Compound, Symmetry, System, Theory, Remark, Result, measured
As2CdCuLa, P3m1, -, GGA-PBEsol, doubtful: the gap is so narrow that the bands may be inverted, hole mass (harmonic mean over directions) 0.197 m_e, -
HfPt2S6, C2/m, -, GLLB-SC, -, electron effective mass 0.62 m_e, -
Co2PdSi3Ti3, Cm, -, GGA-PBEsol, -, density of states within about 0.2 eV of the Fermi level 0.682 states/eV per atom, -
Pb2SSeSn2Te2, R3m, -, WC, doubtful: it includes the strain energy of another functional's geometry, formation energy -0.45 eV/atom, -
B2GaLuO6, R-3, -, GGA-PBEsol, -, elastic constant C13 112.7 GPa; elastic constant C33 214.9 GPa; elastic constant C44 77.06 GPa; Poisson's ratio (Hill average) 0.299; longitudinal speed of sound in a polycrystal 6.860 km/s; transverse speed of sound in a polycrystal 3.675 km/s, -
CoPd4Pt3, C2/m, with the lattice vectors of CoPt3Ni4, r²SCAN, -, density of states within about 0.2 eV of the Fermi level 1.010 states/eV per atom; spin polarisation near the Fermi level -20.75 %; largest spin moment on one atom 2.180 μB, -
Sr2CoWO6, Fm-3m, +1.6% biaxial strain in the (001) plane, WC, -, density of states within about 0.2 eV of the Fermi level 0.423 states/eV per atom; spin polarisation near the Fermi level -95.23 %; largest spin moment on one atom 2.563 μB, "unstrained Sr2CoWO6 (P21/c): ordered moment 2.35 μB (powder, for Co, 4 K, neutron diffraction)"
chalcopyrite CuInS2, I-42d, +3% uniaxial strain along [100], GGA-PBEsol, -, "energy relative to the unstrained cell 2.537 meV/atom; uniaxial stress, positive in tension 1.392 GPa", -